corundum-type V2O3 / SCAN / B0 217 GPa [expt.: bulk modulus = 175 GPa (karelianite, isothermal, high-pressure XRD)]
rhombohedral Sb2Te3 / r²SCAN+D3 / B0 30 GPa [expt.: bulk modulus = 44.8 GPa (single crystal)]
perovskite YTiO3 (space group #62) / RPBE / B0 168 GPa [expt.: bulk modulus = 163 GPa (GdFeO3-type perovskite, isothermal, from high-pressure compression)]
delafossite CoPdO2 (space group #166) / r²SCANh, Reuss's bound, as under hydrostatic pressure / B0 230 GPa [expt.: bulk modulus = 224 GPa (3-layer polytype, powder, high-pressure XRD to 10 GPa)]
cyanospinel K2Cd(CN)4 / vdW-DF2 / B0 17 GPa
monoclinic CePO4 / PBE, Reuss's bound, as under hydrostatic pressure / B0 100 GPa [expt.: bulk modulus = 121 GPa (polycrystal)]
orthorhombic Ba4 O10 Ru3 (space group #64) / LDA / B0 125 GPa [expt.: bulk modulus = 113.3 GPa (X-ray diffraction to 5.4 GPa)]
cubic B6 Nd1 (space group #221) / r²SCAN+D4 / B0 185 GPa [expt.: bulk modulus = 205 GPa (200 K, from elastic constants)]
cubic perovskite KNiF3 / r²SCAN / B0 86 GPa [expt.: bulk modulus = 83.41 GPa (perovskite, 298 K, isothermal, ultrasonic pulse)]
bismuthinite (Bi2S3) / r²SCAN+rVV10, Reuss's bound, as under hydrostatic pressure / B0 34 GPa [expt.: bulk modulus = 36.6 GPa (pressure-volume equation of state)]
ZnWO4 (space group P2/c) / optB88-vdW / B0 149 GPa [expt.: bulk modulus = 145 GPa (wolframite, powder, high-pressure x-ray diffraction)]
rutile GeO2 (space group #136) / r²SCAN / B0 250 GPa [expt.: bulk modulus = 265 GPa (rutile type, K' fixed at 4, high-pressure X-ray diffraction)]